DFT results

When La2TcO5 [P21/c] is calculated with HSE06, the computed band gap E_g is 3.12 eV.
We ran HSE06 on As2Ba3CdO5Sc2Zn [I-4m2, #119] and found that its computed band gap E_g is 1.56 eV.
We ran r2SCAN0 on F6K3Lu [P21/c, #14] and found that its computed band gap E_g is 9.64 eV.
When CsPbSe4V [P212121, #19] is calculated with HSE06, the computed band gap E_g is 1.70 eV.
When Cr4CuGdS8 [F-43m, #216] is calculated with HSE06, the computed band gap E_g is 2.11 eV.
When CaMg2Se3 [I4/mmm] is calculated with HSE06, the computed band gap E_g is 3.00 eV.
We ran r2SCAN on CoO3Rh [R3c, #161] and found that its computed band gap E_g is 0.80 eV.
We ran HSE06 on BiMn2O10Si2Sm [C2, #5] (remark: 4f levels left out) and found that its computed band gap E_g is 3.67 eV.
We ran G0W0 with spin-orbit coupling on ordered Mg2Ge0.25Si0.75O4 [Pm, #6] and found that its computed band gap E_g is 7.90 eV.
Experimentally, As2MgSi (I-42d) has a band gap of 1.83 eV. We ran HSE06 on chalcopyrite As2MgSi [I-42d, #122] and found that its computed band gap E_g is 1.82 eV.
We ran HSE06 on AlB4O6N [F-43m] and found that its computed band gap E_g is 8.90 eV.
We ran HSE06 on La4O12ReTi2 [R-3, #148] and found that its computed band gap E_g is 2.39 eV.
We ran r2SCAN on Ga2MoO5 [P2/c, #13] and found that its computed band gap E_g is 0.30 eV.
We ran r2SCAN on BN5Zr3 [C2/m, #12] and found that its computed band gap E_g is 1.45 eV.
When BLiO4Si [R3, #146] is calculated with evGW0, the computed band gap E_g is 10.15 eV.
We ran HSE06 on Cr4CoAlB4 [Pmm2] and found that its computed band gap E_g is 0.00 eV.